Ba₂SiO₃(CO₃) (space group P2₁, No. 4) / r2SCAN / calculated band gap 5.58 eV
Sr5CaAl2O8F2 (space group Fmm2) / DD-r²SCANH with spin-orbit coupling / calculated band gap 7.75 eV
Sr₂FeVO₆ (space group Cmmm, No. 65) / r²SCAN+U / calculated band gap 1.01 eV
Mg₂BeN₂ (space group P2₁/c, No. 14) / r2SCAN / calculated band gap 2.07 eV
HfSnO₄ (space group P2/c, No. 13) / r2SCAN / calculated band gap 4.12 eV
Mn₅O₈ (space group C2/m, No. 12) / r²SCAN+rVV10 / calculated band gap 0.74 eV
ScFeGa₅ (space group P4/mmm, No. 123) / r2SCAN / calculated band gap 0.00 eV
Rb₂Pt₃O₄ (space group Fmmm, No. 69) / HSE06 / calculated band gap 2.54 eV
SrI₂ (space group P6₃/m, No. 176) / HSE06 / calculated band gap 5.01 eV
vacancy-ordered double perovskite Cs2SnBr6 (space group Fm-3m) / DD-RSH-CAM with spin-orbit coupling / calculated band gap 3.70 eV
antiperovskite Ca₃PbO (space group Pm3̄m, No. 221) / HSE06 with spin-orbit coupling / calculated band gap 0.00 eV
Cd₁₃Sb₁₀ (space group P1̄, No. 2) / HSE06 / calculated band gap 0.48 eV
Bi₂TeSe₂ (space group R3m, No. 160) / HSE06 / calculated band gap 0.80 eV [experimental value: Bi2TeSe2 (alloy, R-3m): band gap 0.25 eV (ARPES at 10-80 K)]
Ba₃Sc₄O₉ (space group R3̄, No. 148) / HSE06 / calculated band gap 5.09 eV
Ba₃Lu₄O₉ (space group R32, No. 155) / HSE06 / calculated band gap 4.77 eV [experimental value: Ba3Lu4O9 (R3): band gap 5.64 eV (powder, diffuse reflectance)]
L21 Ni₂CuSn / PBE / calculated band gap 0.00 eV
LuCu2ScS4 (space group Pm) / DD-r²SCANH with spin-orbit coupling / calculated band gap 1.97 eV
LiCu3I4 (space group P-43m) / HSE06 / calculated band gap 3.23 eV
KMnF₄ (space group P1̄, No. 2) / PBE / calculated band gap 2.12 eV
BaSiH₃ (space group C2/m, No. 12) / HSE06 / calculated band gap 1.32 eV
ScFe4Si2 (space group Pnnm) / PBE / calculated band gap 0.00 eV
Pb₃Te₂Se (space group Imm2, No. 44) / HSE06 with spin-orbit coupling / calculated band gap 0.22 eV
Li₂Ca₂BeO₄ (space group C2/m, No. 12) / r2SCAN / calculated band gap 4.36 eV
Lu₃GaO₆ (space group P2₁/c, No. 14) / HSE06 / calculated band gap 6.15 eV